Simulation summary

| Compound | Space group | System | Theory | Remark | Result | experimental value |
|---|---|---|---|---|---|---|
| BaSi2 | P6/mmm | - | r²SCAN+D3(BJ) | - | electronic density of states near the Fermi level (within about 0.2 eV) 0.571 states/eV per atom | - |
| TaVS₅ | Pm | - | PBE | - | electronic density of states near the Fermi level (within about 0.2 eV) 0.616 states/eV per atom; near-EF spin polarization 30.17 %; max. atomic spin moment ms 0.374 μB | - |
| InSbPAs | Pmm2 | ε_biax = +1.5% in the (010) plane | PBE | - | electronic density of states near the Fermi level (within about 0.2 eV) 0.258 states/eV per atom; E_strained − E_unstrained 2.007 meV per atom; ⟨σ∥⟩ (tension positive) 0.703 GPa | - |
| SrZnSi₃ | I4mm | - | r²SCAN | - | electronic density of states near the Fermi level (within about 0.2 eV) 0.286 states/eV per atom | - |
| iridium disulfide | P3̄m1 | - | optB88-vdW | - | electronic density of states near the Fermi level (within about 0.2 eV) 0.529 states/eV per atom; average vF 4.244 10⁵ m/s | - |
| potassium tetrafluoropalladate(II) | I4/mmm | - | PBEsol | - | electronic density of states near the Fermi level (within about 0.2 eV) 0.235 states/eV per atom | - |
| CuIn | R3̄m | - | PBE | - | electronic density of states near the Fermi level (within about 0.2 eV) 0.367 states/eV per atom; average vF 11.86 10⁵ m/s | - |
| SiSn | P6₃/mmc | - | r²SCAN | - | electronic density of states near the Fermi level (within about 0.2 eV) 0.481 states/eV per atom; average vF 10.87 10⁵ m/s; relative energy E_rel (reference: I4̄m2 structure) 25.27 meV per atom | - |
| ZnB4In | Pmmm | - | r²SCAN | - | electronic density of states near the Fermi level (within about 0.2 eV) 0.143 states/eV per atom | - |
| PbTiS₃ | Pm3̄m | - | r²SCAN | - | electronic density of states near the Fermi level (within about 0.2 eV) 0.211 states/eV per atom | - |
| gray tin (tin) | - | - | r²SCAN | - | electronic density of states near the Fermi level (within about 0.2 eV) 0.030 states/eV per atom; GH 25.33 GPa; Young's modulus (Voigt–Reuss–Hill average) 63.45 GPa; elastic tensor component C11 66.53 GPa; elastic tensor component C12 30.79 GPa; elastic tensor component C44 32.01 GPa | C11 = 69 GPa (inelastic neutron scattering), C12 = 29 GPa (diamond), C44 = 36.2 GPa (gray tin, 300 K); Sn (I41/amd): Young's modulus = 50 GPa (293 K, annealed); Sn (β (tetragonal), I41/amd): shear modulus = 20.6 GPa |
| GeGaSbS₄ | I4̄m2 | - | PBE | - | electronic density of states near the Fermi level (within about 0.2 eV) 0.195 states/eV per atom | - |
| TaVC₂ | P3m1 | using the TaSiC₂ cell parameters | WC | - | electronic density of states near the Fermi level (within about 0.2 eV) 0.799 states/eV per atom; average vF 3.133 10⁵ m/s | - |
| InBe₄Au₃ | R3 | - | PBEsol | - | electronic density of states near the Fermi level (within about 0.2 eV) 0.228 states/eV per atom | - |
| TiMoC | P3m1 | - | PBE | - | electronic density of states near the Fermi level (within about 0.2 eV) 0.631 states/eV per atom; average vF 1.995 10⁵ m/s | - |
| FeB₃N₄ | P6̄m2 | - | PBE+D3(BJ) | - | electronic density of states near the Fermi level (within about 0.2 eV) 0.176 states/eV per atom | - |
| ZnB₂CSi | Pmn2₁ | under an applied pressure of 6 GPa | TPSS | - | electronic density of states near the Fermi level (within about 0.2 eV) 0.151 states/eV per atom | - |
| Zr₂TaMoC₄ | C2/m | ε_biax = +1.5% in the (100) plane | r²SCAN | - | electronic density of states near the Fermi level (within about 0.2 eV) 0.360 states/eV per atom; E_strained − E_unstrained 9.228 meV per atom; ⟨σ∥⟩ (tension positive) 8.180 GPa | - |
| Cd₅Sn | R32 | ε_biax = +2% in the (0001) plane | PBEsol | - | electronic density of states near the Fermi level (within about 0.2 eV) 0.420 states/eV per atom; ⟨σ∥⟩ (tension positive) 1.689 GPa | - |
| NiZn | R3̄m | C2/m starting geometry | r²SCAN | - | electronic density of states near the Fermi level (within about 0.2 eV) 0.733 states/eV per atom; average vF 4.345 10⁵ m/s | - |
| Sr₂MgReS₆ | Fm3̄m | I4/mmm starting geometry | PBE | - | electronic density of states near the Fermi level (within about 0.2 eV) 0.668 states/eV per atom; relative energy E_rel (reference: Fm3̄m structure) 0.00 meV per atom | - |
| Hf₃TiCN₃ | P4mm | (110)-plane biaxial strain: +2%, cell clamped out of plane | rev-vdW-DF2 | - | electronic density of states near the Fermi level (within about 0.2 eV) 0.312 states/eV per atom | - |
| TaWMoN₃ | R3 | (0001)-plane biaxial strain: +4.5%, cell clamped out of plane | r²SCAN | doubtful: the average over energy may be far from the value at the Fermi level itself, and can even change the other way | electronic density of states near the Fermi level (within about 0.2 eV) 0.544 states/eV per atom | - |
| Pd | Fm-3m | - | revTPSS | - | electronic density of states near the Fermi level (within about 0.2 eV) 2.087 states/eV per atom; average vF 2.995 10⁵ m/s | - |